Computed values

Cd2CrGe2 (Imm2) by r2SCAN (remark: doubtful: it includes the strain energy of another functional's geometry) => E_f 0.3 eV per atom
CuAl2O4 spinel by PBEsol => E_f -2.3 eV per atom [observed: formation enthalpy -1824 kJ/mol (powder, DSC of the reaction with CO)]
Cd3MgSe4 (No. 65) by PET-OMat-S (machine-learned potential) => E_f -0.7 eV per atom
Ga6SbPS4 (No. 12) by PBE => E_f -0.3 eV per atom
GeSi3O8 (P-4m2) by SevenNet-0 (machine-learned potential) => E_f -2.5 eV per atom
Nb2CoGaS2 (No. 6) by PBE => E_f -0.6 eV per atom
Sr2HfPbO6 (P4/m) by LDA (remark: doubtful: it includes the strain energy of another functional's geometry) => E_f -2.8 eV per atom
HfWTe8 (No. 89) by PBEsol => E_f -0.3 eV per atom
K2TaNbS6 (No. 123) by PBEsol (remark: doubtful: it includes the strain energy of another functional's geometry) => E_f -1.0 eV per atom
Cd3MgZn2O6 (P31m) by PBEsol => E_f -1.4 eV per atom
Nb3Pt3SnGeSi2 (No. 6) by rev-vdW-DF2 => E_f -0.4 eV per atom
In3Ga2P4As (No. 160) by LDA => E_f -0.2 eV per atom
Cd2SSe (No. 123) by PBE => E_f -0.5 eV per atom
Tl4C3 (No. 166) by PBEsol => E_f 1.6 eV per atom
Sr3ZnO4 (Pm-3m) by PBEsol => E_f -2.3 eV per atom
tetragonal LaOBiS2 by r²SCAN+rVV10 => E_f -2.0 eV per atom